Simulation summary

ZrSn₃Se₃S₅ [P1] by LDA (remark: doubtful: the gap is so narrow that the bands may be inverted) => direction-averaged hole mass mh (harmonic mean) 0.529 m_e
PtNiGeSi(100) [Pmn2₁], 10.7 Å film by WC => vacuum work function 4.73 eV
omega-phase Hf(0001), 16.2 Å film by MS2 => vacuum work function 3.31 eV [experimental value: Hf (P63/mmc): work function = 3.53 eV (Richardson plot, bulk metal, thermionic emission)]
zinc-blende BeTe(110), 9.9 Å film by PBE (remark: doubtful: it includes the strain energy of another functional's geometry) => surface energy γ 0.41 J m-2
ordered Sn₀.₅Ge₀.₅S₀.₂₅Se₀.₇₅ [Pm], neutral V_Se center (site 4 of 6), 32-atom cell, from the pure elements by PET-OMAD-S (machine-learned potential) (remark: doubtful: it includes the strain energy of another functional's geometry) => defect formation energy 2.20 eV
ZrSeTe [P3m1] by r2SCAN+D3(BJ) => average volume per atom 28.3 A^3/atom
InGaS₃ [R32] by SevenNet-l3i5+D3(BJ) (machine-learned potential) (remark: without LO-TO splitting) => maximum zone-center phonon frequency (no LO-TO splitting) 342 cm-1
CoAgSi₂ [Pmc2₁] by LDA (VWN) => density of states N(E) averaged over approximately EF ± 0.4 eV 0.382 states/eV per atom
Sb₂SSeTe [R3m], free-standing 2D crystal, 2 layers by HSE03 (remark: doubtful) => conduction band minimum below the vacuum level 4.56 eV
CoAl₆, (100)-oriented film, about 9 Å thick ({310} on the underlying cubic axes) by PBE => calculated electronic band gap 0.00 eV
NiFe(100) [Pmmn], 7.5 Å film by LDA => density of states N(E) averaged over approximately EF ± 0.2 eV 1.108 states/eV per atom, near-EF spin polarization -52.52 %, maximum spin magnetic moment on a single atom 2.916 Bohr magnetons
Cu₃Sn(0001) [P6₃/mmc], 4.3 Å film by PBE+D3 (remark: doubtful: it includes the strain energy of another functional's geometry) => surface energy γ 1.38 J m-2
ordered Hf₀.₄Zr₀.₆N [R3̄m] by PBEsol => formation energy -1.97 eV atom⁻¹
ordered Sb₂S₁.₅Te₁.₅(010) [C2/m], 6.1 Å film by PBE => surface energy γ 0.31 J m-2
MgLiBi(110) [F4̄3m], 9.3 Å film by rSCAN (remark: doubtful: the cells may differ in a second way, such as a distortion that only some of them made, so their differences needn't come from the stated change) => conduction band minimum below the vacuum level 3.25 eV
VSeTe [P-3m1] by PBE+D2 => net magnetization 0.29 μ_B/atom
MoVS₂Se₂ [P6̄m2], neutral S_Mo center, 24-atom cell, from the pure elements by rev-vdW-DF2 => defect formation energy 5.51 eV
Co₃Cu₂(001) [Immm], 19.0 Å film by r2SCAN => net magnetization 1.09 μ_B/atom
CdBr₂, Ga_Cd center in a sheet, 1 in 12 by PBE => substitutional energy 1.13 eV
In₂AlPAs₂(010) [Cm], 8.3 Å film by HSE06 => calculated electronic band gap 1.94 eV
ordered In₀.₅Ga₀.₅S [P6₃mc], free-standing 2D crystal, 3 layers by r2SCAN+D3(BJ) => direction-averaged hole mass mh (harmonic mean) 4.556 m_e
beta-NaS, P_S center, 1 in 16 by LDA (remark: doubtful: it includes the strain energy of another functional's geometry) => substitutional energy 1.93 eV
ZB InP(110), 6.2 Å film by PBE+D4 => conduction band minimum below the vacuum level 4.69 eV [experimental value: electron affinity = 4.51 eV ((110) face, photoemission ionisation energy less the band gap)]
LuNbO₄(001) [P2₁], 16.0 Å film by PBE => average nearest-neighbor distance 2.012 Å, slab thickness d between the centres of the outermost atoms 14.94 Å, shortest interatomic distance d_min 1.903 Å
Mg₅CdO₆ [C2/m], neutral V_Mg center (site 2 of 3), 24-atom cell, from the pure elements by MACE-MPA-0 (machine-learned potential) => defect formation energy 6.45 eV
Ti3In, (0001) film, about 7 Å thick, with Hf for the outermost In by PBEsol => vacuum work function 4.34 eV
Heusler TiCo2Sn [Fm-3m], neutral Sn-on-Ti antisite, 32-atom cell by r2SCAN+rVV10 (remark: doubtful) => density of states N(E) averaged over approximately EF ± 0.4 eV 0.209 states/eV per atom, near-EF spin polarization 91.39 %
HfSSe [P3m1], neutral S vacancy (site 2 of 3), 36-atom cell by LDA (remark: doubtful: the moment doesn't fit the electron count, so bands are partly filled on this k-mesh) => calculated electronic gap between occupied and empty levels 0.000 eV
GeSc2SeS3 [Imm2] by PBE => average volume per atom 21.8 A^3/atom
WMoTe4 [Pm], neutral Te-on-Mo antisite (site 2 of 2), 24-atom cell by vdW-DF-C09 => density of states N(E) averaged over approximately EF ± 0.4 eV 0.382 states/eV per atom
Cd5HgS6 [Cm], (010) surface, 18.9 Å film by r2SCAN => conduction band minimum below the vacuum level 4.61 eV
Sn₂Si₂Ge₃C(010) [Cm], 7.8 Å film by PBE => density of states N(E) averaged over approximately EF ± 0.2 eV 0.339 states/eV per atom